Computed values

We ran r2SCAN+rVV10 on the (001) face of hafnium nickel telluride HfNi₂Te₃ in C2/m, #12 (t_film = 14.2 Å) and found that its density of states within about 0.2 eV of the Fermi level is 0.832 states/eV per atom.
We ran HSE12s on the (100) surface of B19 TiAu in Pmma (13.8 Å film) (remark: doubtful: the cells may be in different spin or electronic states, so their differences needn't come from the stated change) and found that its density of states within about 0.2 eV of the Fermi level is 0.536 states/eV per atom, its spin polarisation near the Fermi level is 4.78 % and its largest spin moment on one atom is 1.636 μB.
When the (11-20) surface of Ba2RhNi in R3m (8.5 Å film) is calculated with r2SCAN+rVV10, the surface energy is 0.79 J/m².
When intermetallic NbPt₂Pd₆(001) in C2/m, #12 (t_film = 11.8 Å) is calculated with r2SCAN meta-GGA, the mean distance to the nearest neighbour is 2.715 Å, the distance between the film's outermost nuclei is 9.774 Å and the shortest distance between two atoms is 2.684 Å.
When an In dopant on a Ga site (In(Ga)) (4-fold site) in strontium zinc gallium germanide Sr₂Zn₄Ga₃Ge in C222, #21 (1 in every 9 substituted) is calculated with DFT (PBEsol), the substitution energy is 0.23 eV.
When neutral antisite Bi on the In sublattice (Bi(In)) (site 2 of 2) in indium bismuth telluride In₃BiTe₄ in I4/mmm, #139 (32 atoms per supercell) is calculated with r2SCAN meta-GGA, the density of states within about 0.4 eV of the Fermi level is 0.433 states/eV per atom.
When hexagonal yttrium indium oxide in P6₃cm, #185 is calculated with rVV10 (remark: doubtful: it includes the strain energy of another functional's geometry), the formation energy is -2.78 eV per atom.
When intermetallic CaNi₂Ga(101̄0) in P6₃/mmc, #194 (t_film = 10.6 Å) is calculated with HSE06 hybrid DFT, the calculated band gap is 0.00 eV.
We ran r2SCAN meta-GGA on a W dopant on a vanadium site (W(V)) in intermetallic VNi₂Ga in I4/mmm, #139 (1 in every 8 substituted) (remark: doubtful: it relaxed to a cell whose proportions differ from the given one's by over 8%) and found that its density of states within about 0.4 eV of the Fermi level is 0.824 states/eV per atom.
We ran WC on a neutral Li vacancy in LiPd2 in Fd-3m (24-atom cell) and found that its density of states within about 0.4 eV of the Fermi level is 0.544 states/eV per atom.
We ran GAM on a neutral Al-on-Mg antisite in a sheet of Mg2Al2S2Se3 (36-atom cell) (remark: doubtful) and found that its work function is 2.98 eV.
We ran DFT-LDA on the cadmium magnesium zinc oxide Cd₄MgZn₃O₈ in P1, #1 (remark: doubtful: the gap is so narrow that the bands may be inverted) and found that its mean electron effective mass is 0.06 electron masses.
When the (100) face of hafnium tantalum silicide HfTa₄Si₃ in I4/mcm, #140 (t_film = 10.0 Å) is calculated with HSE06 hybrid DFT, the density of states within about 0.2 eV of the Fermi level is 0.542 states/eV per atom.
We ran HSE06 hybrid DFT on the (110) face of thallium zirconium bromide Tl₂ZrBr₆ in C2/m, #12 (t_film = 11.9 Å) (remark: doubtful: the cells may differ in a second way, such as a distortion that only some of them made, so their differences needn't come from the stated change) and found that its electron affinity is 3.69 eV.
When Ru5Ir6Co in Immm is calculated with DFT (PBEsol) (remark: without LO-TO splitting), the highest zone-center phonon frequency is 242 cm⁻¹.
We ran BEEF-vdW on a Se dopant on a S site (Se(S)) (next to 1 Zn) in zinc indium sulfide Zn₂In₂S₅ in R3m, #160 (1 in every 20 substituted) (remark: doubtful: it includes the strain energy of another functional's geometry) and found that its substitution energy is 0.37 eV.
We ran r2SCAN meta-GGA on a Hf dopant on a Mg site (Hf(Mg)) in wurtzite-stannite MgCu₂SiS₄ (1 in every 4 substituted) and found that its substitution energy is 2.50 eV.
When AlB2N2P in I-4m2 is calculated with rev-vdW-DF2, the calculated widest gap near the Fermi level is 1.229 eV and the calculated gap between filled and empty levels is 1.229 eV.
When a Nb dopant on a Cr site (Nb(Cr)) in chromium gold selenide CrAuSe₄ in P2/m, #10 (1 in every 4 substituted) is calculated with r2SCAN+rVV10, the net spin moment of the cell is 1 μB and the largest spin moment on one atom is 3.011 μB.
We ran PET-OMat-S (machine-learned potential) on InAl₂P₂Sb in Cm, #8 and found that its formation energy is -0.34 eV per atom.
We ran SevenNet-0 (machine-learned potential) on TaCrN in P31m (remark: without LO-TO splitting) and found that its highest zone-center phonon frequency is 616 cm⁻¹.
When WAlO4 in C2/m is calculated with HSE06 hybrid DFT, the calculated widest gap near the Fermi level is 2.343 eV and the calculated gap between filled and empty levels is 2.343 eV.
When intermetallic Au₂AgZn(112̄0) in R3̄m, #166 (t_film = 8.6 Å) is calculated with r2SCAN meta-GGA (remark: doubtful), the density of states within about 0.2 eV of the Fermi level is 0.260 states/eV per atom.
When BaN₃Cl in P2₁/m, #11 is calculated with HSE06 hybrid DFT, the lattice constant a is 5.606 Å, the lattice constant b is 4.525 Å, the lattice constant c is 7.899 Å, the density is 3.631 g/cm³, the mean distance to the nearest neighbour is 1.920 Å and the β of the conventional cell is 101.4 °.
We ran r2SCAN meta-GGA on a neutral interstitial H atom (Hᵢ) in magnesium zirconium tantalum oxide MgZrTa₂O₈ in P2, #3 (24-atom simulation cell, with respect to the elemental phases) and found that its formation energy is 1.97 eV.
When a Pb dopant on a Sc site (Pb(Sc)) in potassium scandium chloride K₃ScCl₆ in R3̄, #148 (1 in every 4 substituted) is calculated with GW (G₀W₀@r2SCAN), the calculated widest gap near the Fermi level is 4.042 eV and the calculated gap between filled and empty levels is 2.223 eV.
When a neutral N-site vacancy (V(N)) (next to 2 Hf, 2 Nb and 2 Zr) in hafnium zirconium niobium nitride Hf₂ZrNbN₄ in P4/mmm, #123 (32-atom simulation cell, with respect to the elemental phases) is calculated with PET-OMat-S (machine-learned potential), the formation energy is 2.59 eV.
We ran rev-vdW-DF2 on an I dopant on a Te site (I(Te)) in Hg₃Te₂Cl₂ in I2₁3, #199 (1 in every 8 substituted) and found that its calculated widest gap near the Fermi level is 1.678 eV and its calculated gap between filled and empty levels is 0.000 eV. As measured, undoped Hg3Te2Cl2 (I213) has a band gap of 2.63 eV (295 K, absorption edge).
When the yttrium nickel germanide Y₂NiGe in P2₁/m, #11 is calculated with DFT (PBEsol), the volume is 21.0 Å³ per atom.
When the (110) surface of Y4NbN5 in I4 (5.3 Å film) is calculated with r2SCAN+SOC, the work function is 2.50 eV.
We ran DFT-LDA on a neutral Hg-site vacancy (V(Hg)) (site 1 of 7) in Hg₇Se₃Te₄ in Cm, #8 (42-atom simulation cell, with respect to the elemental phases) (remark: doubtful: it includes the strain energy of another functional's geometry) and found that its formation energy is 1.90 eV.
When P substituting for C in YRu2Zn2C in P4/mmm (1 in 4) is calculated with DFT (PBEsol), the substitution energy is -0.97 eV.